Task: estimate the DFT (r2SCAN) result for the (11-20) facet of trigonal Cd2MgSTe2 [P3m1, No. 156] (thickness t = 4.4 Å).
Answer: VBM depth below vacuum 6.05 eV

Task: estimate the DFT-PBEsol result for cubic In2Sc6N [Fm-3m, No. 225].
Answer: frequency of the lowest Γ-point optical mode (negative values denote imaginary frequencies) 106.6 cm⁻¹

Task: estimate the hybrid DFT (HSE06) result for Ga replacing Al (Ga_Al) (site 1 of 4) in monoclinic Al4In2As3Sb3 [Cm, No. 8] (12.5% Ga doping).
Answer: a-axis lattice constant 22.25 Å, unit cell dimension b 4.281 Å, c 7.424 Å, mean dopant-site bond length (CN = 4) 2.575 Å and per-atom volume change ΔV/V_0 -0.023 %

Q: What does MACE-MPA-0+D3(BJ) (machine-learned potential) give for a neutral As-site vacancy (V_As) (site 4 of 5) in monoclinic Al7GaP3As5 [Pm, No. 6] (32-atom supercell, elemental reference states)?
A: The energy of formation is 3.39 eV.

Task: estimate the DFT (LDA) result for the (100) facet of tetragonal vanadium(II) oxide [P4/nmm, No. 129] (thickness t = 4.2 Å) (remark: doubtful: it includes the strain energy of another functional's geometry).
Answer: E_surf 1.67 J/m2

Task: estimate the DFT (r2SCAN) result for the (110) facet of tetragonal PtCo4 [I4/m, No. 87] (thickness t = 12.0 Å) (remark: doubtful: it includes the strain energy of another functional's geometry).
Answer: E_surf 2.46 J/m2

Task: estimate the r2SCAN+rVV10 result for the (001) facet of monoclinic CrLiGe2O6 [C2/c, No. 15] (thickness t = 10.2 Å).
Answer: net magnetic moment μ 0.30 μB/atom

Q: What does hybrid DFT (HSE06) give for a neutral In-on-Cu antisite in CaCu4In [F-43m] (24-atom cell)?
A: The N(E) within ~0.4 eV of E_F is 0.258 states/eV per atom.

Q: What does PBEsol0 give for a neutral Al-site vacancy (V_Al) in tetragonal AlCd2LiSe4 [I-4, No. 82] (40-atom simulation cell)?
A: The total spin magnetic moment of the cell is 1 Bohr magnetons.

Task: estimate the DFT (LDA) result for rhombohedral Cu2Sb3 [R-3c, No. 167].
Answer: E_f 0.17 eV per atom

Task: estimate the hybrid DFT (HSE06) result for tetragonal AuPt3La2Si4 [P-4m2, No. 115].
Answer: N(E) within ~0.4 eV of E_F 0.348 states/eV per atom

Task: estimate the HISS result for Ta8CuN9 [R3m] (far pair).
Answer: N(E) within ~0.4 eV of E_F 0.190 states/eV per atom

Task: estimate the DFT (r2SCAN) result for a neutral Sr-site vacancy (V_Sr) (site 3 of 3) in monoclinic Sn2Sr6O [P21/c, No. 14] (36-atom simulation cell) (remark: doubtful).
Answer: total spin magnetic moment of the cell 2 Bohr magnetons

Q: What does hybrid DFT (HSE06) give for W replacing Al (W_Al) in D0c AlPt3 (1-in-8 replacement)?
A: The N(E) within ~0.4 eV of E_F is 0.385 states/eV per atom.

Task: estimate the DFT (r2SCAN) result for Sc substituting for Pb in pyrite-type PbO2 [Pa-3] (1 in 8).
Answer: ΔE_sub -5.22 eV

Q: What does PET-OMat-S (machine-learned potential) give for rhombohedral InCu2IrSc4 [R-3m, No. 166]?
A: The C44 is 35.62 GPa, the Poisson's ratio (Hill) is 0.320, the isotropic aggregate V_P is 4.607 km/s, the transverse acoustic velocity v_T in polycrystalline form is 2.371 km/s and the Debye temperature from elastic wave velocities is 298.8 K.

Q: What does DFT (r2SCAN) give for a neutral F vacancy (site 3 of 3) in CsSc2F7 [Cmmm] (30-atom cell)?
A: The total spin magnetic moment of the cell is 1 Bohr magnetons and the largest single-site spin moment (m_max) is 0.143 Bohr magnetons.

Task: estimate the DFT (r2SCAN) result for a neutral H interstitial (H_i) in tetragonal BiSr3S4 [I4/mmm, No. 139] (32-atom simulation cell).
Answer: N(E) within ~0.4 eV of E_F 0.126 states/eV per atom

Q: What does DFT-PBEsol give for cubic W7Ta [Pm-3, No. 200]?
A: The bulk modulus K is 302 GPa.

Task: estimate the vdW-DF2 result for Be replacing Zn (Be_Zn) in LiNbO3-type zinc metatitanate (1-in-8 replacement) (remark: doubtful: it includes the strain energy of another functional's geometry).
Answer: ΔE_sub -2.11 eV

Task: estimate the DFT-PBEsol result for the (11-20) facet of rhombohedral CuNiSrSi [R3m, No. 160] (thickness t = 10.1 Å).
Answer: electron work function 3.46 eV

Task: estimate the r2SCAN+D3(BJ)-ATM result for rhombohedral Ga5InNP4As [R3, No. 146].
Answer: E_f -0.41 eV per atom

Q: What does r2SCAN+rVV10 give for Ag replacing Cu (Ag_Cu) (5-fold site) in alpha-copper(II) orthovanadate [P-1, No. 2] (1-in-6 replacement) (remark: doubtful: the run may have ended in a false, metastable or unconverged electronic or spin state)?
A: The computed maximum bandgap in the neighbourhood of the Fermi energy is 0.416 eV and the computed E_LUMO − E_HOMO is 0.333 eV.
As measured, undoped Cu3V2O8 (P-1) has a band gap of 2.18 eV (powder, diffuse reflectance).

Q: What does DFT (r2SCAN) give for the (11-20) facet of trigonal Al3NiCo2 [P3m1, No. 156] (thickness t = 6.7 Å) (remark: doubtful)?
A: The E_surf is 1.59 J/m2.